Computed values

Q: What does PBE give for a sheet of ordered GaTe0.5Se0.25S0.25 (remark: doubtful)?
A: The electron affinity is 3.98 eV.

Q: What does PBEsol give for ordered InAl0.5Ga0.5S3 (R3)?
A: The density is 4.371 g/cm³, the mean distance to the nearest neighbour is 2.448 Å, the lattice constant a is 6.342 Å, the lattice constant c is 16.97 Å, the mean distance from Ga to its 6 nearest neighbours is 2.487 Å and the mean distance from Al to its 6 nearest neighbours is 2.432 Å.

Q: What does vdW-DF give for the (110) face of Ge2 Si2 Ta1 Ti1 (F222) (film thickness 8.4 Å) (remark: doubtful: it includes the strain energy of another functional's geometry)?
A: The surface energy is 1.77 J/m².

Task: estimate the PBEsol result for Ta4N5 (tantalum nitride) (I4/m).
Answer: lattice constant a 6.826 Å and lattice constant c 4.253 Å
Measurements on Ta4N5 (I4/m) find a = 6.84, c = 4.241 Å (tetragonal).

Q: What does PBE give for Ga substituting for Sn in Sn2GeSiO8 (Cmmm) (1 in 4)?
A: The calculated widest gap near the Fermi level is 1.462 eV and the calculated gap between filled and empty levels is 0.000 eV.

Task: estimate the WC result for the (110) surface of HfZrO4 (I41/a) (3.6 Å film).
Answer: electron affinity 2.42 eV

Q: What does BLYP give for FeScO3 (iron scandium oxide) (R32)?
A: The largest spin moment on one atom is 3.634 μB.
Experimentally, FeScO3 (R3c) has an ordered moment of 3.71 μB (for Fe, 5 K, neutron powder diffraction).

Q: What does LDA give for In9Al2GaN12 (P31m)?
A: The formation energy is -0.44 eV per atom.